According to PET-OMat-S+D3(BJ) (machine-learned potential), ScCl3 (R-3) (remark: without LO-TO splitting) has a highest-frequency Γ mode without LO–TO splitting of 349 cm^-1.

Measurements on unstrained TaP (non-centrosymmetric body-centred tetragonal (NbAs type), I41md) find a highest zone-centre phonon of 410.9 cm⁻¹ (single crystal, 300 K, polarized micro-Raman). At the DFT (PBEsol) level, TaP (I4_1md) (uniaxial strain ∥ [100]: -2.4%) (remark: without LO-TO splitting) shows a highest-frequency Γ mode without LO–TO splitting of 412 cm^-1.

At the DFT (PBEsol) level, an isolated sheet of GeSe (remark: without LO-TO splitting) shows a highest-frequency Γ mode without LO–TO splitting of 236 cm^-1.

At the PET-OMat-S (machine-learned potential) level, Ca2TiVO6 (P4/mmm) (remark: without LO-TO splitting) shows a highest-frequency Γ mode without LO–TO splitting of 725 cm^-1.

Experiment gives unstrained BP (zinc blende, F-43m) a highest zone-centre phonon of 794 cm⁻¹ (300 K, Raman scattering). At the PET-OMat-S (machine-learned potential) level, c-BP (uniaxial ε_[111] = +3%, ε_⊥ = 0) (remark: without LO-TO splitting) shows a highest-frequency Γ mode without LO–TO splitting of 787 cm^-1.

As measured, GaN (P63mc) at ambient pressure has a highest zone-centre phonon of 692 cm⁻¹ (300 K, inelastic x-ray scattering). At the DFT (PBE) level, wurtzite GaN (P6_3mc) (at 9 GPa) (remark: without LO-TO splitting) shows a highest-frequency Γ mode without LO–TO splitting of 695 cm^-1.

According to DFT (PBE), Sn3SiO8 (Immm) (remark: without LO-TO splitting) has a highest-frequency Γ mode without LO–TO splitting of 771 cm^-1.

According to EAM (force field), WMo2 (P-3m1) (remark: without LO-TO splitting) has a highest-frequency Γ mode without LO–TO splitting of 254 cm^-1.